Calculated properties

According to r2SCAN, Co1 Ga5 La1 Ni1 (Imm2, orthorhombic) has a mean bond length at the Ni site for 7-fold coordination of 2.436 Å.
At the LDA level, half-Heusler ScPtBi shows a volume per atom of 22 Å³/atom.
At the HSE06 level, CaAuAs (P-6m2) shows a DOS within ~0.2 eV of EF of 0.198 states/eV per atom, a Fermi-surface average of vF of 4.956 10⁵ m/s, a Hill-averaged shear modulus GH of 26.82 GPa, a Hill Young's modulus EH of 70.78 GPa, a c11 of 139.8 GPa and a c12 of 83.34 GPa.
At the MACE-MPA-0 (machine-learned potential) level, LiTiTe2 (P-3m1) shows a formation energy of -0.9 eV/atom.
At the HSE06 level, O2 Sc1 Sn1 (R-3m, rhombohedral) (lattice fixed to that of InSnO2) shows a calculated bandgap energy of 0.0 eV.
At the PBEsol level, CsRb2Bi (Fm-3m) shows a volume per atom of 45 Å³/atom.
According to HSE06, Ag2 S2 Sr1 (I41/amd, tetragonal) (+2% uniaxial deformation along [110]) has a volume per atom of 25 Å³/atom.
According to PBEsol, S2 Zr1 (C2/m, monoclinic) (remark: without LO-TO splitting) has a highest Γ-point phonon frequency of 395 1/cm. In the lab, S2 Zr1 (P-3m1) shows a highest zone-centre phonon of 335 cm⁻¹ (Raman at room temperature).